Computed values

* Au3In (P6_3/mmc): r²SCAN+rVV10 density of states N(E) averaged over approximately EF ± 0.2 eV 0.312 states/eV per atom
* LaTeF (P63/mmc): DFT-PBEsol direction-averaged hole mass mh (harmonic mean) 0.363 mₑ, Voigt–Reuss–Hill shear modulus 41.44 GPa, modulus of elasticity (Hill average) 105.2 GPa, C11 138.6 GPa, C12 65.02 GPa
* Be2Mg2Se3Te (R3m): hybrid DFT (HSE06) calculated bandgap energy 1.98 eV
* GaIn6N2As5 (R3m): r²SCAN+SOC (remark: doubtful: it includes the strain energy of another functional's geometry) heat of formation -0.15 eV/atom
* RbY2TlS4 (P-6m2), same cell size and shape as RbY2TlSe4: SCAN calculated smallest direct gap 2.964 eV
* Hf2CN (Pmma), same cell size and shape as Nb2CN: hybrid DFT (HSE06) calculated bandgap energy 0.00 eV
* Mg6SSe2Te3 (Pm), ε_biax = +1.2% in the (100) plane: DFT (r2SCAN) εs 7.3
* NaCaCdAs (F-43m): SCAN+rVV10 heat of formation -0.56 eV/atom
* Ta3Sn (Pm-3n), uniaxially strained by -1% along [111]: TPSS density of states N(E) averaged over approximately EF ± 0.2 eV 1.166 states/eV per atom
* RbCdInI6 (P312): hybrid DFT (HSE06) calculated bandgap energy 2.66 eV
* CuGaSeS (Cc): MS-B86bl volume per atom 20.5 Å^3/atom
* HfCoAl5 (P4/mmm): DFT-PBEsol density of states N(E) averaged over approximately EF ± 0.2 eV 0.352 states/eV per atom, Voigt–Reuss–Hill shear modulus 80.84 GPa, modulus of elasticity (Hill average) 198.4 GPa, C11 241.8 GPa, C12 47.87 GPa, C13 65.40 GPa
* Rb2NaCaF6 (Fm-3m): LAK (remark: doubtful: the average over energy may be far from the value at the Fermi level itself, and can even change the other way) density of states N(E) averaged over approximately EF ± 0.2 eV 1.999 states/eV per atom
* CaCu2SiS4 (I-42m), uniaxially strained by +1.6% along [100]: hybrid DFT (HSE06) calculated smallest direct gap 3.280 eV, strain energy per atom 0.747 meV atom⁻¹, σ (uniaxial, tension positive) 0.761 GPa
* Ni2Ag3 (R-3m), same cell size and shape as Pt2Ag3: DFT-PBEsol softest optical mode frequency at q = 0 (negative if unstable) 33.48 cm⁻¹
* TaW2 (Cmcm), same cell size and shape as TaNb2: PET-OMAD-S (machine-learned potential) softest optical mode frequency at q = 0 (negative if unstable) 104.4 cm⁻¹
* Ta2Mo2S7Se (P3m1): r²SCAN-L (remark: doubtful: it includes the strain energy of another functional's geometry) heat of formation -1.04 eV/atom
* gallium monophosphide: DFT (r2SCAN) (remark: doubtful) average κL at room temperature 103.0 W/(m·K), Tr(κL)/3 at room temperature with zero isotopic mass variance 114.3 W/(m·K); vs observed: thermal conductivity = 80 W/(m K) (zincblende, 300 K)
* ScZn2 (Fd-3m): hybrid DFT (HSE06) density of states N(E) averaged over approximately EF ± 0.4 eV 0.586 states/eV per atom
* AgIrS2 (R3m): evGW0@PBEsol calculated bandgap energy 0.64 eV
* TiMoC (P31m): DFT-PBEsol heat of formation -0.56 eV/atom
* Rb2CdO2 (I4/mmm): DD-RSH-CAM calculated bandgap energy 4.71 eV
* ZrGa2Si (P4/mmm): DFT (r2SCAN) (remark: doubtful: it relaxed to a cell whose proportions differ from the given one's by over 8%) heat of formation -0.33 eV/atom
* TiSn3S5Se3 (P3m1): r²SCAN+rVV10 softest optical mode frequency at q = 0 (negative if unstable) 15.81 cm⁻¹
* chalcopyrite silver aluminum diselenide: DFT (r2SCAN) εs 8.4
* HfCu4Zn (F-43m): MACE-MPA-0 (machine-learned potential) heat of formation -0.15 eV/atom
* La2CuZnAl6 (P4mm): PET-OMat-S (machine-learned potential) (remark: without LO-TO splitting) highest phonon wavenumber at q = 0 (without LO–TO splitting) 339 cm⁻¹
* ScIrCu6 (Fm-3m): DFT (r2SCAN) heat of formation -0.03 eV/atom
* L12 FePt3 (Pm-3m), +1.5% uniaxial strain along [110]: PBEsol+DMFT (remark: not the ground state) highest long-lived on-site d-electron moment in the paramagnetic (PM) phase 2.919 μ_B, largest unscreened (instantaneous) d-shell local moment 3.055 μ_B
* BeCdGeS3O (P1), +1% biaxial strain in the (010) plane: MACE-MPA-0 (machine-learned potential) volume per atom 19.3 Å^3/atom
* MgY2O4 (Fd-3m): hybrid DFT (HSE06) calculated smallest direct gap 5.439 eV
* CuNbO3 (R-3): hybrid DFT (HSE06) volume per atom 11.8 Å^3/atom; vs observed: CuNbO3 (C2/m): volume = 13.54 Å³/atom (diffraction)